Calculated properties

compound & symmetry & measured & functional & result \\
\hline
ScSiB$_3$O$_8$ & P2$_1$/c & - & HSE & calculated direct gap E$_g$^dir 5.64 eV \\
rosiaite-type CaSb$_2$O$_6$ & - & - & HSE & calculated direct gap E$_g$^dir 5.12 eV \\
Cs2LiF3 & Cmcm & - & HSE & calculated direct gap E$_g$^dir 7.74 eV \\
Ba2HgO3 & R-3m & - & HSE & calculated direct gap E$_g$^dir 3.48 eV \\
K$_2$(N$_3$)Cl & R-3m & - & HSE & calculated direct gap E$_g$^dir 5.56 eV \\
NiGeS & P2$_1$3 & - & HSE & calculated direct gap E$_g$^dir 0.62 eV \\
Cs2KBi & P63/mmc & - & HSE & calculated direct gap E$_g$^dir 0.62 eV \\
YAlSeO$_6$ & P312 & - & HSE & calculated direct gap E$_g$^dir 5.27 eV \\
CsTaB$_2$O$_6$ & Pmn2$_1$ & - & HSE & calculated direct gap E$_g$^dir 5.27 eV \\
TlCuSe & P4/nmm & - & HSE & calculated direct gap E$_g$^dir 1.57 eV; calculated density 7.92 g cm⁻³; formation energy ΔE$_{cp}$ relative to the most competing phases 6 meV/atom \\
Hg3AsBr3 & P-3m1, #164 & - & HSE06+D3 & calculated direct gap E$_g$^dir 1.56 eV; calculated density 7.47 g cm⁻³; formation energy ΔE$_{cp}$ relative to the most competing phases 29 meV/atom \\
MgInGaS$_4$ & I-4 & - & HSE & calculated direct gap E$_g$^dir 3.35 eV \\
LiGe$_2$Cl$_3$ & P-3m1 & - & HSE & calculated direct gap E$_g$^dir 1.22 eV \\
NaNbN$_2$ & P2$_1$/c & - & r²SCAN & calculated direct gap E$_g$^dir 2.21 eV \\
K$_2$GeSiSe$_4$ & I-42m & - & HSE & calculated direct gap E$_g$^dir 2.43 eV \\
Ag$_2$WS$_4$ & I-42m & - & HSE & calculated direct gap E$_g$^dir 2.49 eV \\
cotunnite (PbCl2) & Pnma & band gap = 4.86 eV (probably a direct gap, at an unstated temperature, from optical spectra, on microcrystals embedded in NaCl) & HSE & calculated direct gap E$_g$^dir 4.97 eV \\
CuAl$_3$As$_2$Se$_2$ & P-4m2 & - & HSE & calculated direct gap E$_g$^dir 2.03 eV \\
Pb2GeF6 & P31m & - & HSE & calculated direct gap E$_g$^dir 3.68 eV \\
CaCeV$_2$O$_8$ & I-4m2 & - & HSE & calculated direct gap E$_g$^dir 3.30 eV \\
LiGa2SbO6 & R3 & - & GGA-PBE & calculated direct gap E$_g$^dir 2.08 eV \\
RhI$_2$Cl & C2/m & - & HSE & calculated direct gap E$_g$^dir 2.13 eV \\
BaSb$_2$O$_6$ & P-31m & - & HSE & calculated direct gap E$_g$^dir 5.01 eV; calculated density 5.58 g cm⁻³; formation energy ΔE$_{cp}$ relative to the most competing phases -181 meV/atom \\
Rb2RhH7 & Fmm2 & - & HSE & calculated direct gap E$_g$^dir 4.81 eV \\